Calculated properties

hybrid DFT (HSE06) run on Mg2Si in Pnma (remark: doubtful: it includes the strain energy of another functional's geometry) finished: formation energy per atom = -0.11 eV/atom; vs experiment: Mg2Si (Fm-3m): formation enthalpy = -67 kJ/mol